Crystal & Space group & System & experiment & Functional & Volume [Å³/atom] \\
\hline
Br3 Li2 & R$\bar{3}$c, no. 167 & - & - & DFT (PBEsol) & 22 \\
Pb2AlTaO6 & P4/mmm & - & - & DFT (PBEsol) & 12 \\
Mo2WO9 & P-3m1 & at 5 GPa & - & PET-OMat-S (machine-learned potential) & 14 \\
fluorite CaF$_2$ & - & -1% [001] uniaxial strain & unstrained CaF2 (Fm-3m): volume 13.58 Å³/atom (diffraction) & DFT (PBE) & 14 \\
O6 Sn1 Sr2 Zr1 & I4/m, no. 87 & -0.8% [001] uniaxial strain & - & DFT (LDA) & 13 \\
InGaSSe & P-6m2 & - & - & PET-OMAD-S+D3(BJ) (machine-learned potential) & 24 \\
Ni3 Pt3 Sn2 & P$\bar{4}$m2, no. 115 & - & - & vdW-DF-C09 & 15 \\
Bi1 Cl1 Te1 & P6$_3$mc, no. 186 & - & - & rVV10 & 34 \\
Al1 Au1 Se1 Te1 & Pmm2, no. 25 & at 8 GPa & - & PET-OMAD-S+D3(BJ) (machine-learned potential) & 20 \\
Al1 As1 In3 P3 & Amm2, no. 38 & - & - & DFT (PBE) & 21 \\
ordered Mg$_{0.5}$Cd$_{0.5}$S & R$\bar{3}$m, no. 166 & at 4 GPa & - & r2SCAN+D3(BJ) & 18 \\
WMoN & I41md & - & - & DFT (PBE) & 12 \\
Co4 Sn8 Tm1 & I4/mmm, no. 139 & - & - & DFT (PBE) & 20 \\
Ag3 Pt1 & Pm$\bar{3}$m, no. 221 & (001)-plane biaxial strain: +1.5% & - & EAM (force field) & 16 \\
SiSn & P3m1 & - & - & DFT (PBEsol) & 27 \\
Heusler TaCo$_2$Sn & - & - & - & DFT (PBEsol) & 14 \\